Within HSE06 hybrid DFT, CaMg$_{2}$Ga$_{2}$N$_{4}$ [P4$_{2}$/m] is found to have a volume of 12.4 Å³/atom.

orthorhombic SiAs2 [Pbam] was studied in rev-vdW-DF2, where its volume equals 23.2 Å³/atom. In experiments on SiAs2 (Pa-3), the volume is 18.21 Å³/atom (diffraction).

Within r2SCAN+U, Li$_{2}$Mg$_{5}$Si$_{4}$O$_{14}$ [P$\bar{1}$] (spin polarization neglected) is found to have a volume of 10.8 Å³/atom.

Hg$_{3}$Br$_{2}$ [Fdd2] was studied in r2SCAN+D4, where its volume equals 32.3 Å³/atom.

Within r2SCAN+rVV10, lanthanum dysprosium oxide [Pnma] is found to have a volume of 15.1 Å³/atom.

CsCl-type PdBe was studied in r2SCAN meta-GGA, where its volume equals 11.1 Å³/atom. As measured, it has a volume of 11.13 Å³/atom (diffraction).

Within r2SCAN+rVV10, chalcopyrite BeGeAs$_{2}$ is found to have a volume of 19.6 Å³/atom.

Be$_{2}$TeSe [I$\bar{4}$2d] was studied in r2SCAN+rVV10, where its volume equals 19.7 Å³/atom.

Within r2SCAN meta-GGA, Na2MgGeO4 [Pc] is found to have a volume of 13.3 Å³/atom.

SrSmFeO$_{4}$ [I4mm] was studied in HSE06 hybrid DFT, where its volume equals 13.0 Å³/atom.

Sr$_{6}$Nb$_{2}$O$_{11}$ [P1] was studied in r2SCAN meta-GGA, where its volume equals 15.4 Å³/atom.

Within r2SCAN meta-GGA, K2AgP [Cmcm] is found to have a volume of 28.1 Å³/atom. When it is measured, the volume is 28.14 Å³/atom (diffraction).

Y$_{4}$Ir$_{7}$Ge$_{6}$ [Im$\bar{3}$m] was studied in r2SCAN+rVV10, where its volume equals 17.0 Å³/atom.

Within r2SCAN meta-GGA, Sc$_{3}$S$_{4}$ [I4/mmm] is found to have a volume of 19.7 Å³/atom.

Within r2SCAN+U, AlMoO3 [P21/m] is found to have a volume of 11.9 Å³/atom.

Pb$_{3}$ZnTa$_{2}$O$_{9}$ [Cm] was studied in r2SCAN meta-GGA, where its volume equals 13.8 Å³/atom.

Within HSE06 hybrid DFT, Cs$_{10}$Mo$_{6}$N$_{15}$ [R$\bar{3}$c] is found to have a volume of 23.1 Å³/atom.

Pt$_{13}$Ag$_{3}$ [P$\bar{6}$m2] was studied in r2SCAN meta-GGA, where its volume equals 15.6 Å³/atom.

beta-zirconium monosilicide was studied in r2SCAN meta-GGA, where its volume equals 17.6 Å³/atom. When it is measured, the volume is 17.49 Å³/atom (diffraction).

Within rev-vdW-DF2, Th$_{2}$SBr$_{2}$ [R$\bar{3}$m] is found to have a volume of 28.3 Å³/atom.

dibarium nitride [R$\bar{3}$m] was studied in r2SCAN+rVV10, where its volume equals 34.7 Å³/atom. Experiment gives it a volume of 35.03 Å³/atom (293 K, diffraction).

Within r2SCAN meta-GGA, Mg$_{3}$Ag$_{5}$ [Cmmm] is found to have a volume of 17.7 Å³/atom.

Within r2SCAN meta-GGA, Co$_{2}$CrAl [Fm$\bar{3}$m] is found to have a volume of 11.4 Å³/atom.

magnesium rubidium phosphate [Pna2$_{1}$] was studied in r2SCAN meta-GGA, where its volume equals 15.9 Å³/atom.

Zr$_{2}$CO [C2/c] was studied in r2SCAN meta-GGA, where its volume equals 12.6 Å³/atom.

Within r2SCAN meta-GGA, YPt$_{7}$Ge$_{2}$ [I4/mmm] is found to have a volume of 16.8 Å³/atom.

Within HSE06 hybrid DFT, ThTe2Cl2 [C2/m] is found to have a volume of 37.6 Å³/atom.

Within r2SCAN meta-GGA, Ag$_{3}$PbF$_{6}$ [Cmmm] is found to have a volume of 17.1 Å³/atom.

Within r2SCAN meta-GGA, rocksalt scandium monobismuthide is found to have a volume of 27.2 Å³/atom.

Within r2SCAN meta-GGA, MnCoP [Pnma] is found to have a volume of 11.3 Å³/atom. As measured, it has a volume of 11.64 Å³/atom (diffraction).

Within r2SCAN+rVV10, MgCdSi$_{2}$As$_{4}$ [I$\bar{4}$] is found to have a volume of 23.4 Å³/atom.

Within r2SCAN meta-GGA, Sc$_{4}$GeS$_{3}$ [I4/mmm] is found to have a volume of 18.6 Å³/atom.